Computed values

GGA-PBE run on B2 BePd [Pm-3m] finished: average volume per atom = 11.3 Å³ per atom; vs observed: volume = 11.13 Å³/atom (diffraction)